Formula; Symmetry; System; Theory; Remark; Result; experiment
monoclinic ordered Hf₀.₇₅Zr₀.₂₅Se₂; C2/m; free-standing 2D crystal, layer count 1; r2SCAN+D3(BJ); -; theoretical VBM–CBM gap 0.91 eV; -
cubic Sn; Ia-3; (110) face, d_slab = 5.6 Å, hydrogen termination; DFT-PBE; -; theoretical lowest direct band-gap energy E_dir 0.907 eV; bulk Sn (α (gray tin), Fd-3m): band gap = 0.0 eV (zero-gap)
orthorhombic Rh-Sn compound Rh₂Sn; Pnma; (010) face, film thickness 8.4 Å; DFT-PBEsol; -; workfunction 4.65 eV; -
Ga3AlAs4; P3m1; (11-20) surface, 10.0 Å film; DFT-PBE; doubtful: it includes the strain energy of another functional's geometry; surface formation energy 0.52 J m⁻²; -
monoclinic ordered W₀.₅Mo₀.₅O₃; Pm; free-standing 2D crystal, layer count 1; vdW-DF-C09; -; E_form -2.10 eV per atom; -
triclinic ordered Ga₀.₂₅Al₀.₇₅P; P1; neutral Ga on the P site (site 2 of 4), 32-site supercell; DFT (LDA); doubtful: the moment doesn't fit the electron count, so bands are partly filled on this k-mesh; "theoretical maximum bandgap in the neighbourhood of the Fermi energy 0.574 eV; theoretical occupied-unoccupied gap 0.000 eV"; -
hexagonal cesium calcium bromide (CsCaBr₃); P6₃/mmc; (10-10) face, film thickness 13.4 Å; DFT (LDA); doubtful: it includes the strain energy of another functional's geometry; surface formation energy 0.12 J m⁻²; -
tetragonal In-Ga-Sn compound In₂GaSn₃; I-4m2; -; DFT (r2SCAN); doubtful: the cell and its end members may not have kept one structure; mixing enthalpy with respect to I-4m2 GaSn and I-4m2 InSn 12.13 meV atom⁻¹; -
In2Ga4P3As3; Cm; -; DFT (r2SCAN); -; V/N 23.2 Å³ per atom; -
orthorhombic ordered PbHf₀.₅Ti₀.₅O₃; Pmm2; neutral vacancy on the O sublattice (next to 1 Hf and 1 Ti), 40-atom supercell, referenced to the pure elements; DFT-PBEsol; -; formation enthalpy 5.03 eV; -
cubic CsO₄Cl; F-43m; -; MACE-MPA-0 (machine-learned potential); -; V/N 22.1 Å³ per atom; volume = 21.01 Å³/atom (diffraction)
HfSnO4; P2/c; (001) surface, 10.6 Å film; DFT-PBE; -; theoretical VBM–CBM gap 2.18 eV; -
Sb₂OS₂; -; free-standing 2D crystal; HSE06+D3(BJ); -; EA 3.18 eV; -
orthorhombic ordered W₀.₂₅Mo₀.₇₅Se₂; Pmm2; Bi at the Mo position (site 2 of 3), 1 in every 6 substituted; DFT (LDA); -; theoretical occupied-unoccupied gap 0.000 eV; -
cubic ordered Ba₀.₅Sr₀.₅TiO₃; Fm-3m; -; DFT-PBE; doubtful; hole effective mass m_h* harmonically averaged over directions 1.129 m₀; -
orthorhombic ruthenium cobalt nickel silicide (RuCoNiSi₆); Imm2; -; PET-OMat-S (machine-learned potential); -; bulk modulus 163 GPa; -